Pt<sub>8</sub>Si<sub>3</sub>Ge (space group P4/mmm) / r²SCAN+D3(BJ)-ATM / volume 15.6 Å³/atom
Zr<sub>2</sub>Si (space group I4/mcm) / GGA-PBEsol / volume 18.8 Å³/atom [observed: volume = 19.39 Å³/atom (diffraction)]
Ti<sub>3</sub>ZrO<sub>8</sub> (space group I-42m) / PET-OMAD-S (machine-learned potential) / volume 10.1 Å³/atom
Mg2Zn (space group C2/c) / MACE-MPA-0 (machine-learned potential) / volume 19.7 Å³/atom
In2SiGeO7 (space group Cm) / GGA-PBEsol / volume 12.5 Å³/atom
SrZrO3 (space group P4/mbm) / GGA-PBEsol / volume 13.8 Å³/atom [observed: SrZrO3 (Pnma): volume = 13.79 Å³/atom (diffraction)]
wurtzite InP (space group P63mc) / Vashishta (force field) / volume 25.8 Å³/atom [observed: InP (F-43m): volume = 25.03 Å³/atom (diffraction)]
YPb3 (space group Pm-3m) / PET-OMat-S (machine-learned potential) / volume 29.4 Å³/atom [observed: volume = 28.05 Å³/atom (diffraction)]
Zn<sub>4</sub>TeSe<sub>2</sub>O (space group P-42m) / GGA-PBE / volume 21.7 Å³/atom
RuCuAl2 (space group P4/mmm) / LDA / volume 12.8 Å³/atom
ZnMg<sub>3</sub>O<sub>4</sub> (space group P-43m) / rigid-ion Morse (force field) / volume 12.0 Å³/atom
Co<sub>9</sub>WTa<sub>2</sub> (space group R-3m) / GGA-PBEsol / volume 11.4 Å³/atom
ZnCd<sub>3</sub>S<sub>4</sub> (space group P-43m) / GGA-PBEsol / volume 23.3 Å³/atom
PbCa<sub>2</sub>O<sub>4</sub> (space group Pbam) / MACE-MPA-0 (machine-learned potential) / volume 14.3 Å³/atom [observed: volume = 13.73 Å³/atom (diffraction)]
M'-type TaLuO<sub>4</sub> / MACE-MPA-0 (machine-learned potential) (remark: doubtful: it relaxed to a cell whose proportions differ from the given one's by over 8%) / volume 12.6 Å³/atom [observed: volume = 11.92 Å³/atom (diffraction)]
Si<sub>2</sub>GeO<sub>6</sub> (space group C222) / GGA-PBE / volume 14.9 Å³/atom